With r2SCAN meta-GGA, we obtain for La₃GaO in No. 12 a formation energy per atom of -1.46 eV per atom.

Calculations on Co₄NiPd₃ in No. 187 with DFT (PBEsol) yield a mass per unit volume of 10.46 g cm⁻³, a nearest-neighbor distance averaged over all atoms of 2.521 angstrom, a unit-cell parameter a of 5.206 angstrom, a lattice parameter c of 4.149 angstrom, an average distance between Ni and its 12 nearest neighbours of 2.560 angstrom and an average distance between Pd and its 12 nearest neighbours of 2.590 angstrom.

With r2SCAN meta-GGA, we obtain for a Ta₄Mo(0001) slab in No. 166 (9.4 Å thick) a WF of 3.65 eV.

Calculations on an Ag substitutional on Ta (Ag_Ta) in TaIrSi in No. 62 (Ag doping level: 25%) with AM05 yield an electronic DOS in a window of about ±0.4 eV centered on the Fermi energy of 0.527 states/eV per atom.

With HISS, we obtain for an IrBi₂(110) slab in No. 12 (7.8 Å thick) (remark: doubtful: it includes the strain energy of another functional's geometry) a surface energy σ of 0.93 J m-2.

With DFT (PBEsol), we obtain for SnGeTe₃ in No. 46 an electronic DOS in a window of about ±0.2 eV centered on the Fermi energy of 0.400 states/eV per atom, a GH of 14.99 GPa, a polycrystalline Young's modulus (Hill) of 38.55 GPa, an isotropic Poisson ratio (VRH) of 0.286, a polycrystalline P-wave velocity of 2.850 km/s and a polycrystalline transverse sound velocity of 1.560 km/s.

Calculations on a Fe₅CoNi₄(110) slab in No. 123 (5.2 Å thick) with r2SCAN meta-GGA yield an electronic DOS in a window of about ±0.2 eV centered on the Fermi energy of 0.834 states/eV per atom and a largest on-site spin moment of 3.268 μB.

With HSE06 hybrid DFT, we obtain for an In substitutional on Ta (In_Ta) in rock-salt tantalum(IV) carbide in No. 225 (substituted fraction x = 1/27) an electronic DOS in a window of about ±0.4 eV centered on the Fermi energy of 0.225 states/eV per atom.

With HSE06 hybrid DFT, we obtain for a Ge₃Se₂Te(010) slab in No. 11 (4.0 Å thick) a calculated bandgap energy of 1.92 eV.

Calculations on neutral antisite Mg on the Te sublattice (Mg_Te) in Mg₂TeO₅ in No. 15 (supercell size: 48 atoms) with optB86b-vdW yield a calculated gap between the highest occupied and lowest unoccupied levels of 0.398 eV.

Calculations on a SrAg₂GeS₄(110) slab in No. 31 (10.6 Å thick) with HSE06 hybrid DFT yield an electron affinity χ of 3.05 eV.

Calculations on a Hf substitutional on Ti (Hf_Ti) (site 1 of 2) in Ti₄AlSiC₂ in No. 187 (substituted fraction x = 1/16) with HSE06 hybrid DFT yield an electronic DOS in a window of about ±0.4 eV centered on the Fermi energy of 0.299 states/eV per atom.

With DFT (PBEsol), we obtain for the (10-10) surface of BaPdAg2Ga4 in R-3m (5.1 Å film) a WF of 3.72 eV.

Calculations on a Ge substitutional on As (Ge_As) (5-fold site) in Ba₂Ag₄SbAs₃ in No. 21 (substituted fraction x = 1/9) with SevenNet-0 (machine-learned potential) yield a substitutional energy of 0.47 eV.

With MACE-MPA-0 (machine-learned potential), we obtain for neutral antisite Co on the Fe sublattice (Co_Fe) in FeCoPd₂ in No. 139 (32-atom host supercell, chemical potentials taken from the elemental phases) an E_form of 0.31 eV.

Calculations on a (110)-oriented film of MgSc₃In₂ (roughly 8 Å in thickness, outermost In sites occupied by Al) with r2SCAN meta-GGA yield a WF of 3.90 eV.

With HSE06 hybrid DFT, we obtain for a HgZn₄S₂Te₃(010) slab in No. 8 (8.3 Å thick) a surface energy σ of 0.20 J m-2.

Calculations on a Sn substitutional on Zn (Sn_Zn) (5-fold site) in Sr₂PdZn₃Ga₄ in No. 21 (substituted fraction x = 1/9) with r2SCAN meta-GGA yield an electronic DOS in a window of about ±0.4 eV centered on the Fermi energy of 0.407 states/eV per atom.

Calculations on a CaZnGa₃(100) slab in No. 119 (6.2 Å thick) with DFT-LDA yield a WF of 4.09 eV.

Calculations on LaTiO₃ (lanthanum titanium trioxide) in No. 12 with AM05 (remark: doubtful: it includes the strain energy of another functional's geometry) yield a formation energy per atom of -3.28 eV per atom.

Calculations on a neutral vacancy on the Ge sublattice (V_Ge) in PdPtGe in No. 186 (supercell size: 36 atoms) with HSE06 hybrid DFT yield an electronic DOS in a window of about ±0.4 eV centered on the Fermi energy of 0.292 states/eV per atom.

With DFT (PBEsol), we obtain for alpha-titanium an average volume per atom of 16.7 Å^3/atom. Experimentally, it has a volume of 17.66 Å³/atom (diffraction).

Calculations on SrGaF5 in C2/c with SevenNet-l3i5 (machine-learned potential) yield an average volume per atom of 16.2 Å^3/atom.

With HSE06 hybrid DFT, we obtain for Zn7S4Se3 in R3 a calculated largest energy gap near the Fermi level of 2.823 eV and a calculated gap between the highest occupied and lowest unoccupied levels of 2.823 eV.

Calculations on the (001) surface of Sr2CuP2O8 in C2/m (18.8 Å film) with HISS (remark: not the ground state) yield a net spin moment of 0.08 μB/atom.

With HISS, we obtain for a S substitutional on B (S_B) (6-fold site) in Ru₂B₃ in No. 194 (substituted fraction x = 1/24) an electronic DOS in a window of about ±0.4 eV centered on the Fermi energy of 0.122 states/eV per atom.

Calculations on Pb3SeTe2 in Immm with HSE06 hybrid DFT yield a calculated Eg (direct) of 0.967 eV.

With HSE06 hybrid DFT, we obtain for neutral antisite Se on the Te sublattice (Se_Te) in MgCd₂Se₂Te in No. 156 (supercell size: 24 atoms) a calculated largest energy gap near the Fermi level of 1.422 eV and a calculated gap between the highest occupied and lowest unoccupied levels of 1.422 eV.

With HSE06 hybrid DFT, we obtain for a HfZrPd₄In₂(112̄0) slab in No. 187 (4.5 Å thick) (remark: doubtful: it includes the strain energy of another functional's geometry) a surface energy σ of 1.40 J m-2.

Calculations on a CoNi₃(110) slab in No. 123 (3.5 Å thick) with PET-OMat-S (machine-learned potential) yield a surface energy σ of 2.39 J m-2.

Calculations on neutral antisite Zr on the Hf sublattice (Zr_Hf) in Hf₂ZrW₃C₆ in No. 12 (supercell size: 24 atoms) with r2SCAN-L yield an electronic DOS in a window of about ±0.4 eV centered on the Fermi energy of 0.287 states/eV per atom.

With r2SCAN meta-GGA, we obtain for the (100) surface of Rb2CuAuCl2Br4 in I4/mmm (3.7 Å film) an electron affinity χ of 5.21 eV.